Computed values

Calculations on AgCu₂Co in No. 187 (on the lattice of AgCu2Al) with DFT (r2SCAN) yield a density of states within about 0.2 eV of the Fermi level of 0.529 states/eV per atom, a mean Fermi velocity of 5.217 10⁵ m/s, a spin polarisation near the Fermi level of -42.21 % and a largest spin moment on one atom of 2.027 μB.
With DFT-PBE, we obtain for ZrMoN₂ in No. 187 (-1% uniaxial strain along [1-100]) a density of states within about 0.2 eV of the Fermi level of 0.479 states/eV per atom, a mean Fermi velocity of 2.547 10⁵ m/s, an energy relative to the unstrained cell of 1.055 meV/atom and a uniaxial stress, positive in tension of -3.369 GPa.
Calculations on CoCuAl5 in Cm with BLYP yield a density of states within about 0.2 eV of the Fermi level of 0.357 states/eV per atom.
Calculations on AlSn in No. 156 with rSCAN yield a density of states within about 0.2 eV of the Fermi level of 0.475 states/eV per atom.
Calculations on TiTaN in No. 65 (+3.6% shear strain between [100] and [001]) with PW91 yield a density of states within about 0.2 eV of the Fermi level of 0.554 states/eV per atom, an energy relative to the unstrained cell of 7.190 meV/atom and a shear stress of 4.851 GPa.
Calculations on CaZrPd2Pb in Cmmm (at 3 GPa) with rSCAN yield a density of states within about 0.2 eV of the Fermi level of 0.475 states/eV per atom.
With DFT-PBEsol, we obtain for InGaPSb in No. 160 (-1.5% uniaxial strain along [11-20]) a density of states within about 0.2 eV of the Fermi level of 0.157 states/eV per atom, a mean Fermi velocity of 3.873 10⁵ m/s, an energy relative to the unstrained cell of 1.002 meV/atom and a uniaxial stress, positive in tension of -0.786 GPa.
With DFT-PBE, we obtain for ZnBC in P-6m2 a density of states within about 0.2 eV of the Fermi level of 0.277 states/eV per atom.
Calculations on Fe₆GaSn in No. 123 (+0.75% shear strain between [100] and [001]) with DFT-PBEsol yield a density of states within about 0.2 eV of the Fermi level of 0.533 states/eV per atom, a spin polarisation near the Fermi level of -66.86 %, a largest spin moment on one atom of 2.320 μB, an energy relative to the unstrained cell of 0.275 meV/atom and a shear stress of 0.942 GPa.
Calculations on TiVC₂ in No. 166 with r²SCAN+rVV10 yield a density of states within about 0.2 eV of the Fermi level of 0.392 states/eV per atom.
Calculations on Li₂Ag₄O₃ in No. 164 with DFT-PBE yield a density of states within about 0.2 eV of the Fermi level of 0.462 states/eV per atom.
Calculations on alpha-aluminum with revPBE+D3(BJ) yield a density of states within about 0.2 eV of the Fermi level of 0.360 states/eV per atom, a mean Fermi velocity of 14.82 10⁵ m/s, a shear modulus (Hill average) of 48.51 GPa, a Young's modulus (Hill average) of 124.4 GPa, an elastic constant C11 of 152.5 GPa and an elastic constant C12 of 66.68 GPa. As measured, it has a shear modulus of 27 GPa (291 K), a Young's modulus of 69 GPa (bulk), a C11 of 107 GPa (face-centred cubic, literature experiment) and a C12 of 62.2 GPa (fcc, single crystal, 298 K).
Calculations on rock-salt ZrN in Fm-3m (-2.4% uniaxial strain along [001]) with DFT-PBEsol yield a density of states within about 0.2 eV of the Fermi level of 0.325 states/eV per atom and a mean Fermi velocity of 10.23 10⁵ m/s.
With DFT-PBEsol, we obtain for AgAs₂ in No. 139 a density of states within about 0.2 eV of the Fermi level of 0.321 states/eV per atom and a mean Fermi velocity of 10.14 10⁵ m/s.
Calculations on a sheet of NbSnS4 with DFT (LDA) yield a density of states within about 0.2 eV of the Fermi level of 0.465 states/eV per atom.
Calculations on nickel subsulfide in No. 155 (+2.4% biaxial strain in the (11-20) plane) with DFT (LDA) yield a density of states within about 0.2 eV of the Fermi level of 0.384 states/eV per atom, an energy relative to the unstrained cell of 11.00 meV/atom and a mean in-plane stress, positive in tension of 5.653 GPa.
Calculations on CoAl₃ in No. 221 (+2.4% uniaxial strain along [111]) with DFT-PBEsol yield a density of states within about 0.2 eV of the Fermi level of 0.384 states/eV per atom, an energy relative to the unstrained cell of 3.743 meV/atom and a uniaxial stress, positive in tension of 3.671 GPa.
Calculations on Ti₄AlSiC₂ in No. 6 (at 20 GPa) with DFT (r2SCAN) yield a density of states within about 0.2 eV of the Fermi level of 0.347 states/eV per atom.
Calculations on Be₂Ir₄GaAl in No. 166 (-0.8% biaxial strain in the (0001) plane) with DFT (r2SCAN) yield a density of states within about 0.2 eV of the Fermi level of 0.219 states/eV per atom, an energy relative to the unstrained cell of 2.246 meV/atom and a mean in-plane stress, positive in tension of -3.558 GPa.
With PBE+D3(BJ), we obtain for Ga₂B₂N₃P in No. 25 (at 6 GPa) a density of states within about 0.2 eV of the Fermi level of 0.184 states/eV per atom.
With DFT-PBE, we obtain for Cd2SeTe in R-3m a density of states within about 0.2 eV of the Fermi level of 0.311 states/eV per atom and a mean Fermi velocity of 4.528 10⁵ m/s.
Calculations on aluminum antimonide in No. 166 with DFT (r2SCAN) yield a density of states within about 0.2 eV of the Fermi level of 0.501 states/eV per atom and a mean Fermi velocity of 14.03 10⁵ m/s.
Calculations on NbWMoS6 in Cm with optB88-vdW yield a density of states within about 0.2 eV of the Fermi level of 0.347 states/eV per atom.
With optB88-vdW, we obtain for TiTaC₂ in No. 166 (on the lattice of HfTaC2) a density of states within about 0.2 eV of the Fermi level of 0.337 states/eV per atom and a mean Fermi velocity of 6.158 10⁵ m/s.